DFT results

| Crystal | Symmetry | Case | lab value | Theory | Remark | Result |
|---|---|---|---|---|---|---|
| ordered CdSe$_{0.5}$Te$_{0.5}$(11$\bar{2}$0) surface | R3m | film thickness 8.9 Å | - | HSE06@PBE | - | electron affinity 3.88 eV |
| orthorhombic ruthenium diboride(100) surface | - | film thickness 5.7 Å | bulk RuB2 (Pmmn): band gap = 0 eV (a metal, no gap) | optB88-vdW | - | calculated energy band gap 0.00 eV |
| PdPtGe$_2$(010) surface | Pmn2$_1$ | film thickness 5.8 Å | - | PET-OMat-S (machine-learned potential) | - | surface energy 1.13 J/m² |
| AgCo | R$\bar{3}$m | - | - | PBE | - | total magnetic moment per atom 0.83 μB per atom |
| Ni$_2$Co$_2$Ru | R$\bar{3}$m | - | - | MACE-MPA-0 (machine-learned potential) | - | Hill shear modulus 111.4 GPa; polycrystalline Young's modulus (Hill) 285.9 GPa; c$_{11}$ 404.8 GPa; c$_{12}$ 166.2 GPa; c$_{13}$ 111.8 GPa; c$_{33}$ 391.4 GPa |
| InNaSe$_2$(11$\bar{2}$0) surface | R$\bar{3}$m | film thickness 6.0 Å | - | vdW-DF | - | calculated direct gap E$_g$,dir 0.933 eV |
| ordered Al$_{0.75}$In$_{0.25}$P | P$\bar{4}$3m | - | - | WC | doubtful: it includes the strain energy of another functional's geometry | ΔE$_{mix}$ vs. F$\bar{4}$3m AlP and F$\bar{4}$3m InP 8.099 meV/atom |
| alpha-quartz silica | - | - | electronic permittivity = 2.4 (α-quartz), refractive index = 1.544 (quartz, at 589 nm, birefringent), size of the birefringence = 0.009 (quartz (amethyst), single crystal) | PBEsol | - | one-third of the trace of the high-frequency dielectric tensor 2.481; static refractive index n(0) averaged over directions 1.575; birefringence (n$_e$ − n$_o$) 0.010 |
| PtTiSi$_2$(100) surface | Pmn2$_1$ | film thickness 7.1 Å | - | PBE | - | E$_{vac}$ − E$_F$ 3.81 eV |
| E-phase NiTiSi(100) surface | - | film thickness 6.2 Å | - | LDA | - | mean density of states in a window of roughly ±0.2 eV centred on E$_F$ 0.846 states/eV per atom |
| titanium aluminide | P$\bar{6}$m2 | neutral nitrogen in an interstitial position, 36-site supercell, μ_Ti at the Ti-rich limit | - | r2SCAN | - | ΔE$_f$ -2.12 eV |
| ordered Mo$_{0.5}$W$_{0.5}$GeSi | I4$_1$md | - | - | AM05 | doubtful: it includes the strain energy of another functional's geometry | formation energy per atom -0.34 eV atom⁻¹ |
| lithium tetrabromoaluminate | Cmmm | neutral lithium-on-aluminum antisite defect, 48-site supercell | - | HSE06 | - | calculated largest E$_g$ near the Fermi energy 3.612 eV; calculated energy of the lowest unoccupied state relative to the highest occupied state 0.131 eV; total spin magnetic moment of the cell 0.000 μB; highest spin moment of any atom 0.001 μB |
| Hf$_3$WSe$_8$ | Pmm2 | - | - | r2SCAN+rVV10 | - | mean density of states in a window of roughly ±0.4 eV centred on E$_F$ 0.328 states/eV per atom |
| GaNiPdAs(100) surface | Pmn2$_1$ | film thickness 5.2 Å | - | r2SCAN | - | mean density of states in a window of roughly ±0.2 eV centred on E$_F$ 0.575 states/eV per atom |
| Cu2O | Pn-3m | (111) surface, 12.2 Å film | - | PBE+D3 | doubtful: it includes the strain energy of another functional's geometry | surface energy 1.09 J/m² |
| molybdenum diboride | P6$_3$/mmc | nitrogen on the boron site (site 2 of 3), site fraction 1/32 | - | PBE | - | energy of substitution 4.33 eV |
| AlNb$_4$C$_3$ MAX phase | - | hafnium on the niobium site (3-fold site), dopant: Hf, 12.5% | - | PBE | - | unit-cell parameter a 3.156 Å; c-axis lattice parameter 24.43 Å; mean distance between the dopant and its 3 nearest neighbours 2.227 Å; relative change in volume per atom 1.330 % |
| Sc$_3$Th | Pm$\bar{3}$m | - | - | PET-MAD-S 1.6 (machine-learned potential) | - | Hill shear modulus 20.62 GPa; polycrystalline Young's modulus (Hill) 55.12 GPa; maximum zone-centre vibrational frequency of the computational cell 188.3 cm⁻¹; ΔE$_{mix}$ vs. Fm$\bar{3}$m Th and Fm$\bar{3}$m Sc -35.70 meV/atom; Poisson's ratio from the Hill-averaged bulk and shear moduli 0.337; polycrystalline longitudinal elastic wave velocity v$_l$ 3.833 km s⁻¹ |
| ordered In$_{0.5}$Ga$_{0.5}$S | R3m | - | - | PBE0@PBE | - | calculated direct gap E$_g$,dir 2.269 eV |
| monoclinic AlGaO$_3$(100) surface | C2/m | film thickness 5.9 Å | - | PBEsol | - | electron affinity 4.03 eV |
| Ge$_2$SbGaTe$_5$ | P3m1 | - | - | r2SCAN+rVV10 | - | calculated energy band gap 0.00 eV |
| TaTiCN(11$\bar{2}$0) surface | R3m | film thickness 6.1 Å | - | SevenNet-0 (machine-learned potential) | - | surface energy 2.45 J/m² |
| NdOI | P4/nmm | sheet, 1 layer | - | PBE+D3(BJ) | - | total magnetic moment per atom 1.00 μB per atom |